{"formula": "Ba2YCu3O7", "sg": "Pmmm", "xc": "r2SCANh", "unit-cell parameter a [Å]": 3.829, "lattice parameter b [Å]": 3.852, "c lattice constant [Å]": 11.641, "lab value": "a = 3.821, b = 3.885, c = 11.676 Å (diffraction, on the paper's own axes)"}
{"formula": "D03-ordered AlFe3", "xc": "r2SCAN+D3", "Fe spin moment [Bohr magnetons]": 2.62, "lab value": "ordered moment 1.46 μB (D03, for Fe, 298 K, A site, neutron diffraction)"}
{"formula": "KInS2", "sg": "C2/c", "xc": "DFT-PBE", "unit-cell parameter a [Å]": 11.203, "lattice parameter b [Å]": 11.199, "c lattice constant [Å]": 15.296, "crystallographic angle β [deg]": 101.28}
{"formula": "Mo2C", "sg": "Pbcn", "xc": "DFT-r2SCAN", "unit-cell parameter a [Å]": 4.724, "lattice parameter b [Å]": 6.054, "c lattice constant [Å]": 5.209, "lab value": "a = 4.731 Å (powder XRD, on the paper's own axes)"}
{"formula": "brown phase CuNd2BaO5", "xc": "BLYP", "remark": "of the electrons alone, at long wavelengths", "n": 2.33, "double refraction": 0.153}
{"formula": "tetragonal Pb2CsBr5", "case": "on the r2SCAN+rVV10 structure", "xc": "CAM-B3LYP", "calculated VBM–CBM gap [eV]": 6.51, "lab value": "optical gap 3.26 eV (tetragonal, powder, UV-visible absorption spectroscopy)"}
{"formula": "M-type hexaferrite Fe12BaO19", "xc": "B3LYP", "calculated lowest direct bandgap [eV]": 3.17}
{"formula": "perite (BiPbO2Cl)", "xc": "rVV10", "unit-cell parameter a [Å]": 5.714, "lattice parameter b [Å]": 12.501, "c lattice constant [Å]": 5.669, "lab value": "a = 5.627, b = 12.425, c = 5.575 Å (diffraction, on the paper's own axes)"}
{"formula": "CsCl-type LaAg", "sg": "Pm-3m", "xc": "MACE-MPA-0 (a learned potential that was trained on PBE), at its own relaxed structure and not DFT's", "E_f [eV/atom]": -0.28}
{"formula": "orthorhombic RhLaO3", "xc": "revPBE", "unit-cell parameter a [Å]": 5.885, "lattice parameter b [Å]": 7.974, "c lattice constant [Å]": 5.552, "lab value": "a = 5.7, b = 7.897, c = 5.524 Å (294 K, diffraction, on the paper's own axes)"}
{"formula": "CdSr2Ge2OS6", "sg": "P-42_1m", "xc": "revPBE", "unit-cell parameter a [Å]": 9.861, "c lattice constant [Å]": 6.364, "lab value": "a = 9.573 Å (tetragonal)"}
{"formula": "monoclinic KClO3", "sg": "P21/m", "xc": "HSEsol", "calculated lowest direct bandgap [eV]": 7.30, "lab value": "band gap 8.0 eV (reflection and photoemission yield spectra)"}